## Sb2S3, 2D sheet, uniaxial strain εxx = -0.8%, x ∥ shortest lattice vector
TPSS results
calculated smallest direct gap: 1.691 eV

## AlSnSb in P-3m1
r²SCAN results
volume: 32.0 Å³ per atom

## NiAu3 in I4/mmm
rMS-RPBEl results
volume: 15.5 Å³ per atom

## Al5Pt4Mn in P4/mmm
PBEsol results
formation energy: -0.79 eV per atom

## LiKSO4 in I-4
B1WC results
calculated smallest direct gap: 7.207 eV

## MnRuRhGa in R3m
HSE06 results
density of states within about 0.4 eV of the Fermi level: 0.310 states/eV per atom
largest spin moment on one atom: 3.954 μB

## Ti4CuAl in P4/mmm, (110) plane strained biaxially by +1.5%, remaining dimensions unchanged
PBEsol results
density of states within about 0.2 eV of the Fermi level: 0.962 states/eV per atom
energy relative to the unstrained cell: 5.368 meV/atom
mean in-plane stress, positive in tension: 3.747 GPa

## Ba4Pt2AuZn in P-6m2, (11-20)-plane biaxial strain: +2.4%
HSE06 results
calculated band gap: 0.00 eV

## AlBrI2 in P-1, at p = 4 GPa
BEEF-vdW results
volume: 32.7 Å³ per atom

## Cu3AuAg2Zn8 in Pm, at p = 2.5 GPa
r²SCAN results
remark: doubtful: the cell's symmetry or starting geometry may have kept it from a lower structure
volume: 14.1 Å³ per atom

## Au2CuZrTe4 in I-42m
r²SCAN results
remark: doubtful: the cell is unstable against strain in DFT
elastic constant C11: 48.03 GPa
elastic constant C12: 70.30 GPa
elastic constant C13: 52.10 GPa
elastic constant C33: 57.99 GPa
elastic constant C44: -6.71 GPa

## Y2BiO2 in I4/mmm, +2.4% uniaxial strain along [100]
LDA results
volume: 19.1 Å³ per atom

## C6H9BF3NO in P21/c
r²SCAN+D3(BJ) results
volume: 8.8 Å³ per atom
experiment: volume = 9.22 Å³/atom (98 K, diffraction)

## NiTl2F6 in P-3m1
PET-MAD-S 1.6 (machine-learned potential) results
shear modulus (Hill average): 10.42 GPa
Young's modulus (Hill average): 27.90 GPa
elastic constant C11: 58.26 GPa
elastic constant C12: 29.12 GPa
elastic constant C13: 16.80 GPa
elastic constant C33: 32.98 GPa

## CuC4N6 in P42/mnm
r²SCAN results
magnetic moment: 0.09 μB per atom

## Sc4SbTe3 in Pmmm
MS-B86bl results
density of states within about 0.4 eV of the Fermi level: 0.612 states/eV per atom